First-principles data

| Formula | Symmetry | System | Method | Remark | Result | lab value |
|---|---|---|---|---|---|---|
| Hacac adsorbed on Co/Si-terminated CoSi(100) | - | Hacac: acetylacetone (enol) | r2SCAN+rVV10//rev-vdW-DF2 | the same calculation in rev-vdW-DF2 missed its lab check on binding energies; the slab's lower magnetic state isn't used | harmonic Gibbs free energy of adsorption at 10 Pa and 200 °C -0.37 eV; harmonic Gibbs free energy of adsorption at 10 Pa and 300 °C -0.07 eV; harmonic Gibbs free energy of adsorption at 10 Pa and 400 °C 0.24 eV | - |
| Ti(NMe2)4 adsorbed on bare W(110) | - | coverage 0.88 per nm², intact | r2SCAN+rVV10 | at best metastable, as a reacted form is lower in r2SCAN+rVV10 | shortest N-W bond length between adsorbate and surface 2.23 Å; shortest H-W bond length between adsorbate and surface 2.21 Å; largest Ti-N bond length change, adsorbed minus free molecule 0.203 Å; largest C-N bond length change, adsorbed minus free molecule 0.031 Å; largest C-H bond length change, adsorbed minus free molecule 0.030 Å | - |
| perovskite SrTiO3 | - | (001) film at -2% biaxial strain, space group I4cm | r2SCAN+rVV10 | not checked against measurements | strain energy relative to the unstrained cell 40.1 meV per formula unit; average in-plane stress σ_avg (> 0 for tension) -5.9 GPa | - |
| the reaction Ti(HN(CH3)2)(NH2)(Cp)* → Ti(NH2)(Cp)* + HN(CH3)2* on N/Ti-terminated TiN(100) | - | - | harmonic transition-state theory on optB88-vdW//rev-vdW-DF2 | the same calculation in rev-vdW-DF2 missed its lab check on barriers | log10 of the forward rate constant in s⁻¹ at 200 °C 11.4; log10 of the forward rate constant in s⁻¹ at 300 °C 11.8; log10 of the forward rate constant in s⁻¹ at 400 °C 12.1; 300 °C reverse rate constant per site at unit coverages, log10(k/s⁻¹) 7.3 | - |
| gas-phase oxidative addition Ru(Me-amd)2(CO) + H2 → RuH2(Me-amd)2(CO) | - | Me-amd: N,N'-dimethylacetamidinate | r2SCAN-D4//ωB97X-D3(BJ) | the same calculation in ωB97M-V missed its lab check on transition metals' reaction enthalpies; a species has a lower, rearranged form | ΔH of reaction at 298 K -2.0 kJ/mol | - |
| gas-phase dissociative ionization e⁻ + YHEt2 → YEt2 + H⁺ + 2 e⁻ | - | - | B2GP-PLYP-D3(BJ)//ωB97X-D3(BJ) | not checked against measurements | reaction threshold energy from thermochemistry at 0 K 16.64 eV | - |
| amorphous Ga₂O₃ (a-Ga₂O₃) | - | Ga atom (bonded to 5 O; 3.93 Å from the defect) at an O vacancy holding one H (charge -1; as H on metal; the missing O was bonded to 3 Ga; nearest metals Ga at 1.7 Å, Ga at 1.8 Å, Ga at 2.5 Å, Ga at 3.0 Å and Ga at 3.7 Å) | LAK on r2SCAN geometries | such values missed their lab check; a learned potential made the glass; metals trap two of the electrons, and in HSE06 such forms are almost never as stable as charge +1 | nuclear quadrupole coupling constant C_Q of ⁷¹Ga 12.2 MHz | - |
| D022 Al3V | I4/mmm | D022 structure | r²SCAN | - | lattice parameter a 3.7447 Å; c lattice constant 8.2411 Å | a = 3.78, c = 8.321 Å (diffraction) |